gamma-aluminum hydride (+1% uniaxial strain along [100]) was studied in HSE06@PBE, where its calculated band gap equals 4.23 eV. Measurements on unstrained AlH3 (R-3c) find an optical gap of 3.72 eV (powder, UV-vis diffuse reflectance absorption edge).

Within GW (G0W0 from PBE), C in Fd-3m (+1% biaxial strain in the (111) plane) is found to have a calculated band gap of 5.49 eV. In the lab, C (diamond, Fd-3m) shows a band gap of 5.47 eV (undoped).

monoclinic CdHgS2 (cadmium mercury sulfide) in Cm (-1% uniaxial strain along [100]) was studied in GLLB-SC, where its calculated band gap equals 1.12 eV.

Within GFN1-xTB (tight binding), monoclinic GeSi7 in Cm (on the lattice of SnSi7) is found to have a calculated band gap of 0.37 eV.

Within PBEsol, rhombohedral Sn6GeSi9 in R3m (-1% uniaxial strain along [11-20]) is found to have a calculated band gap of 0.00 eV.

monoclinic Y2TaPO8 in Cm (on the lattice of Ce2TaPO8) was studied in HSE06+D3(BJ), where its calculated band gap equals 4.13 eV.

Within GW (G0W0 from PBE), tetragonal PbTiO3 in P4mm (-0.75% uniaxial strain along [001]) is found to have a calculated band gap of 3.57 eV.

A sheet of WTe2 (+0.8% uniaxial strain in its plane, at right angles to a shortest lattice vector) was studied in RPBE, where its calculated band gap equals 1.19 eV.